Simulation summary

RuNbO₄ [I4₁md], (110) slab, film thickness 4.8 Å | DFT-r2SCAN | largest on-site spin moment: 0.696 μ_B
Ti₃B₂ [P4/mbm], neutral vacant B site, 30-atom supercell, B-rich conditions | DFT-r2SCAN | formation energy: 2.90 eV
FeCo₅Ni₁₂ [Cmmm], (010) slab, film thickness 10.5 Å | DFT-r2SCAN | γ_surf: 2.48 J/m2
Ba₂AgZn₃Sn₄ [P4̄m2], neutral Sn interstitial, 30-atom simulation cell | DFT-r2SCAN | maximum atomic displacement in the host lattice: 3.003 Å
PtCoGe, slab cut parallel to the (010) plane, around 9 Å in thickness, indices relative to the ordered structure's axes | DFT-HSE06 | density of states within about 0.2 eV of the Fermi energy: 0.466 states/eV per atom
Sc2Co3Ga [R-3m], neutral O interstitial, 24-atom cell | DFT-HSE06 | density of states within about 0.4 eV of the Fermi energy: 0.363 states/eV per atom | near-EF spin polarization: 5.91 % | net spin magnetisation per cell: 15.27 μ_B | largest on-site spin moment: 1.872 μ_B
delta-MoN [P6₃mc] | DFT-r2SCAN | density of states within about 0.4 eV of the Fermi energy: 0.363 states/eV per atom
MgAu2F8 [C2/m], sheet, 1 layer | HSE06+D3 | calculated smallest direct gap: 4.161 eV
Nb₂BAs [P6₃/mmc], Sb substitutional on As, 1-in-8 replacement | DFT-HSE06 | density of states within about 0.4 eV of the Fermi energy: 0.240 states/eV per atom
Ba₂SrFe₂PbO₉ [P3̄m1] | SevenNet-l3i5 (machine-learned potential) | volume: 13.8 Å³/atom
LaYBi2 [R-3m], Si substituting for Bi, 1 in 14 | DFT-r2SCAN | density of states within about 0.4 eV of the Fermi energy: 0.239 states/eV per atom
ScZr₂Bi [Cmcm] | BEEF-vdW | calculated band gap: 0.00 eV
Ta₃Mo [P2₁/m], (010) slab, film thickness 6.9 Å | DFT-HSE06 | density of states within about 0.2 eV of the Fermi energy: 0.765 states/eV per atom
SrZrPdTe₃ [P2₁/m], Sn substitutional on Pd, 1-in-4 replacement | GAM (remark: doubtful: this method may have relaxed the cell to another structure than the given one) | energy of substitution: 1.32 eV
TiGeO₄ [I4₁md] | WC | calculated widest band gap in the vicinity of the Fermi level: 1.238 eV | calculated E_LUMO − E_HOMO: 1.238 eV
CaF₂ [Fm3̄m] | DFT-HSE06 | calculated widest band gap in the vicinity of the Fermi level: 9.350 eV | calculated E_LUMO − E_HOMO: 9.350 eV [experiment: band gap = 12.0 eV (fluorite)]
wurtzite-derived ZnSiN₂, In substitutional on Si, 1-in-8 replacement | DFT (LDA) | net spin magnetisation per cell: 0.924 μ_B | largest on-site spin moment: 0.157 μ_B
MgSc₄Zr [P4/mmm], (110) slab, film thickness 11.3 Å | r2SCAN-L | density of states within about 0.2 eV of the Fermi energy: 1.707 states/eV per atom
Pt3Cu2Al3 [P4mm], neutral Cu vacancy (next to 4 Al and 8 Pt), 32-atom cell, from the pure elements | DFT-PBEsol | formation energy: 0.77 eV
CdHg₂SSe₂ [Cmc2₁] | DFT-HSE06 | unit cell dimension a: 12.90 Å | cell length b: 7.444 Å | length of lattice vector c: 7.024 Å | D_calc: 6.930 g/cm^3 | ⟨dNN⟩: 2.596 Å | shortest interatomic contact: 2.553 Å
Be₂SnGeP₄ [I4̄], (100) slab, film thickness 10.5 Å | DFT (LDA) (remark: doubtful: it includes the strain energy of another functional's geometry) | γ_surf: 1.21 J/m2
CaMgS₂ [Cmcm], (001) slab, film thickness 8.2 Å | DFT-r2SCAN | γ_surf: 0.37 J/m2
CoI₃ [R3̄], atomically thin sheet, 2-layer | TM | calculated smallest direct gap: 0.958 eV
Y₅Bi₄Te [I4/m] | PET-OMat-S (machine-learned potential) | C44: 17.50 GPa | VRH Poisson's ratio: 0.267 | speed of sound (longitudinal, polycrystalline): 3.473 km s⁻¹ | polycrystalline shear wave velocity: 1.959 km s⁻¹ | Debye characteristic temperature from elastic data: 205.7 K
Mo₄Ni₃ [P6/mmm], Cu substitutional on Ni, x_Cu = 16.7% | DFT-r2SCAN | unit cell dimension a: 4.743 Å | length of lattice vector c: 4.802 Å | ⟨d⟩ from the doped site to its 4 NNs: 2.368 Å | ΔV_atom/V_atom: 0.625 %
LaIr₂Al₃ [Cmcm], neutral Al interstitial, pure-element reservoirs, 24-atom supercell | DFT-HSE06 (remark: doubtful: it includes the strain energy of another functional's geometry) | formation energy: 1.84 eV
2H-WS₂, atomically thin sheet, 1-layer | r2SCAN+D3(BJ) | CBM depth below vacuum: 3.93 eV [experiment: WS2 (R3m): electron affinity = 3.62 eV (film, 1 layer, inverse photoemission with UPS)]
BaTiP2O8 [P-3] | mBJ (remark: doubtful) | average electron effective mass: 4.63 m₀
WMo [R3] | r2SCAN-L | density of states within about 0.4 eV of the Fermi energy: 0.533 states/eV per atom
Sn₂Si₃ [Cm], Sb substitutional on Sn (site 1 of 4), 1-in-12 replacement | rVV10 | density of states within about 0.4 eV of the Fermi energy: 0.206 states/eV per atom
ZrTaNbN [P4/nmm] | PET-OMat-S (machine-learned potential) | volume: 15.5 Å³/atom
Fe₃Co₃Pt₂Ni₂ [P4mm] | DFT-r2SCAN | net spin moment: 1.68 μB per atom